La2Ni(110) surface in C2/m (t_film = 10.5 Å) was studied in DFT-HSE06, where its DOS near EF (about ±0.2 eV) equals 0.942 states/eV per atom.

SrCaRuCuO6 in R3 was studied in DFT-r2SCAN (remark: doubtful), where its ΔHf equals -1.91 eV/atom.

Within BEEF-vdW, Fr2Ni3Te4(110) surface in Fmmm (t_film = 11.4 Å) (remark: doubtful: it includes the strain energy of another functional's geometry) is found to have a surface formation energy of 0.50 J/m^2.

Within DFT-r2SCAN, YTi2Fe9 in R-3m (remark: doubtful) is found to have a DOS near EF (about ±0.4 eV) of 0.529 states/eV per atom, a spin polarization ratio near the Fermi energy of -29.66 % and a maximum atom-resolved spin moment of 2.654 μ_B.

PdAuSn6Sb2 in C2 was studied in DFT-r2SCAN, where its volume per atom equals 25.2 Å³/atom.

Ba_Ca in CaMgNi2In4 in Amm2 (on 1 of 4 sublattice sites) was studied in vdW-DF-cx (remark: doubtful: it includes the strain energy of another functional's geometry), where its energy of substitution equals 0.50 eV.

AgAl6 in R-3m was studied in EAM (force field), where its lowest Γ-point phonon frequency excluding acoustic modes (imaginary reported as negative) equals 44.76 1/cm.

A neutral Ag vacancy (site 1 of 3) in Ag5Al in Pmmn (24-atom cell, Al-rich) was studied in optPBE-vdW (remark: doubtful: it includes the strain energy of another functional's geometry), where its E_form equals 0.55 eV.

V4SO7 in Cm (far pair) was studied in DFT-PBEsol (remark: doubtful), where its defect–defect interaction energy (negative if attractive) equals -1.085 eV.

SrY2O4 (strontium yttrate) in Fd-3m was studied in DFT-PBEsol, where its volume per atom equals 16.3 Å³/atom. Experiment gives SrY2O4 (Pnma) a volume of 14.58 Å³/atom (diffraction).

Ti2CoNiSi2 in Pmc2_1 was studied in MACE-MPA-0 (machine-learned potential) (remark: without LO-TO splitting), where its highest-frequency Γ mode without LO–TO splitting equals 409 1/cm.

Within HSE03, Al7As3Sb4 in R3m is found to have a computed largest Eg near the Fermi energy of 0.968 eV and a computed gap between the highest occupied and lowest unoccupied levels of 0.968 eV.

Within DFT-r2SCAN, Ti6C2N in P4_2/mnm is found to have a unit cell dimension a of 4.986 Å, a c-axis length of 9.289 Å, a mass density of 4.677 g/cm3, an average nearest-neighbour interatomic distance of 2.090 Å and a min. internuclear distance of 2.083 Å.

Within PBEsol+DMFT, As substituting for Si (9-fold site) in MgRh6Si4 in P-6m2 (1 in 12) is found to have a maximum PM-phase persistent d-shell moment of 0.053 μ_B and a largest unscreened (instantaneous) d-shell local moment of 1.169 μ_B.

A (11-20) slab of ZnGeN2 (zinc germanium dinitride) in R3m (t_film = 4.8 Å) was studied in DFT (LDA), where its E_vac − E_VBM equals 5.84 eV.

Within DFT-r2SCAN, a neutral Ba-on-Na antisite (6-fold site) in Na16Ba6N in Im-3m (46-atom cell) is found to have an average outward relaxation of the first-neighbor shell around the defect of 0.238 Å and a maximum change in position of a host atom of 0.244 Å.